Computed values

| crystal | space group | case | functional | remark | calculated Eg^dir [eV] | experiment |
|---|---|---|---|---|---|---|
| Zn3GeSSe2Te | Pm | - | optB86b-vdW | - | 1.242 | - |
| Li2Zn2PAs | R3m | +3.6% biaxial strain in the (0001) plane, other dimensions held | HSE06@PBE | - | 1.259 | - |
| wurtzite gallium nitride | P6₃mc, No. 186 | -1.5% isotropic strain within the (0001) plane | HSE06@PBE | - | 3.302 | unstrained GaN (wurtzite, P63mc): band gap = 3.39 eV (298 K) |
| PbSnHfZrO₆ | F-43m, No. 216 | - | DFT-PBEsol | - | 1.970 | - |
| Cd₃SeTe₂ | I-4m2, No. 119 | - | hybrid DFT (HSE06) | - | 1.446 | - |
| In2Ga5As7 | P1 | +2.4% biaxial strain in the (100) plane | DFT (r2SCAN) | - | 0.241 | - |
| HfTi₃O₈ | C222, No. 21 | - | DFT-PBE | - | 2.275 | - |
| rutile-type iron(II) fluoride | - | +2% isotropic strain within the (001) plane | rSCAN | - | 1.055 | - |
| GeSiS2Se2 | C2 | -0.5% uniaxial strain along [001] | GW (G0W0 from PBEsol) | - | 2.887 | - |
| Mg2SSe | P-4m2 | - | DFT-PBEsol | - | 2.705 | - |
| SnZnO2 | P3m1 | - | DFT-PBEsol | doubtful: the gap is so narrow that the bands may be crossed or inverted | 0.487 | - |
| HfSi₂N₄ | P2₁/m, No. 11 | - | GFN1-xTB (tight binding) | - | 1.443 | - |
| Y₂InAl₂N₅ | R3m, No. 160 | - | DFT (LDA) | - | 1.215 | - |
| 4H-silicon carbide | P6₃mc, No. 186 | initialized in the P63mc phase | hybrid DFT (HSE06) | - | 4.385 | SiC (cubic, F-43m): smallest direct gap = 6.0 eV (300 K) |
| MgZn₂HgSe₄ | Pmm2, No. 25 | -1% isotropic strain within the (001) plane | HSE06@PBE | - | 1.523 | - |
| BaCaZr₂O₆ | Cmmm, No. 65 | - | r²SCAN+D3(BJ) | - | 3.890 | - |
| tetragonal SrHfO3 | I4/mcm | +2.25% uniaxial strain along [100] | WC | - | 3.898 | SrHfO3 (Pnma): band gap = 6.1 eV (film, spectroscopic ellipsometry) |
| Si6Ge5C | Cm | +3.6% shear strain between [001] and [010] | DFT (r2SCAN) | - | 0.569 | - |
| H2SeO3 | P1 | - | r²SCAN+D3(BJ) | - | 5.060 | - |
| SiGe | Pmma | at 6 GPa | DFT (LDA) | - | 0.492 | - |
| YScAlN₃ | P2₁, No. 4 | - | DFT-PBE | - | 2.312 | - |
| Y₂MgZrO₆ | P2₁/c, No. 14 | at the lattice parameters of Y₂CdZrO₆ | HSE06@PBE | - | 5.409 | - |
| BaPbZr2O6 | P4/mmm | +3% uniaxial strain along [110] | DFT-PBE | - | 3.343 | - |
| indium monosulfide (InS) | - | 2D sheet | DFT-PBE | - | 1.791 | - |
| BaAl2ZrO6 | R32 | - | HSE06@PBE | - | 5.021 | - |
| LaYAl2O6 | I-42m | +0.5% uniaxial strain along [001] | RPBE | - | 3.728 | - |
| In3GaP2As2 | Amm2 | at 1 GPa | HSE06@PBE | - | 0.883 | - |
| GeSi₃O₈ | C2, No. 5 | - | DFT-PBE | - | 4.835 | - |
| SnMgSiGeN₄ | Cm, No. 8 | -1% isotropic strain within the (001) plane | HSE06@PBE | - | 2.343 | - |
| alpha-gallium(III) oxide | - | -1.2% isotropic strain within the (0001) plane | HSE06@PBE | - | 4.900 | unstrained Ga2O3 (α (corundum), R-3c): smallest direct gap = 5.3 eV |
| alpha-quartz silica | P3₂21, No. 154 | under 4.5 GPa pressure | GLLB-SC | - | 10.35 | SiO2 (P42/mnm) at ambient pressure: optical gap = 8.75 eV (single crystal, 290 K, optical absorption threshold) |
| MgZnO2 | P3m1 | +1.6% uniaxial strain along [0001], other dimensions held | HSE06@PBE | - | 3.227 | MgZnO2 (alloy, P63mc): band gap = 4.5 eV (film) |